First-principles data

Q: What does r2SCAN meta-GGA give for MnSc₂Ge₂ [No. 127] (remark: not the ground state)?
A: The volume per atom is 18.3 Å³ per atom.

Task: estimate the DFT (PBEsol) result for InAu₂Hf₂ [No. 136].
Answer: volume per atom 19.5 Å³ per atom

Task: estimate the DFT (PBEsol) result for MnCrV₂Ta₂ [No. 99].
Answer: volume per atom 13.8 Å³ per atom

Task: estimate the DFT (PBEsol) result for Ni2As [Fm-3m].
Answer: volume per atom 13.1 Å³ per atom

Q: What does HSE06 hybrid DFT give for SrPtH4 [Immm]?
A: The volume per atom is 12.4 Å³ per atom.

Task: estimate the BEEF-vdW result for In₆AuCuLa₂ [No. 38].
Answer: volume per atom 25.9 Å³ per atom

Q: What does EAM (force field) give for MoW₃ [No. 139]?
A: The volume per atom is 15.9 Å³ per atom.

Task: estimate the r2SCAN meta-GGA result for SnCoCu₄SiS₇ [No. 1] (remark: not the ground state).
Answer: volume per atom 18.5 Å³ per atom

Task: estimate the r2SCAN meta-GGA result for ZnAgCuGeSe₄ [No. 5].
Answer: volume per atom 23.3 Å³ per atom

When MgNaSb (P4/nmm) is measured, the volume is 27.57 Å³/atom (diffraction).
Task: estimate the DFT-LDA result for MgNaSb [No. 129].
Answer: volume per atom 26.3 Å³ per atom

Task: estimate the DFT (PBEsol) result for PtPdMg₄H₈ [No. 65] (remark: doubtful: it relaxed to a cell whose proportions differ from the given one's by over 8%).
Answer: volume per atom 8.9 Å³ per atom

Task: estimate the r2SCAN meta-GGA result for AgRuTi₄ [No. 123].
Answer: volume per atom 16.2 Å³ per atom

Task: estimate the r2SCAN meta-GGA result for Ni₈CoFeMn₁₀ [No. 87].
Answer: volume per atom 12.3 Å³ per atom

Task: estimate the MACE-MPA-0 (machine-learned potential) result for Co3Ni2O8 [C2/m].
Answer: volume per atom 9.6 Å³ per atom

Q: What does DFT (PBEsol) give for rhombohedral Ni₃C?
A: The volume per atom is 9.5 Å³ per atom.

In experiments on PbSeO4 (P21/c), the volume is 14.95 Å³/atom (diffraction).
Task: estimate the r2SCAN+rVV10 result for monoclinic PbSeO₄.
Answer: volume per atom 14.8 Å³ per atom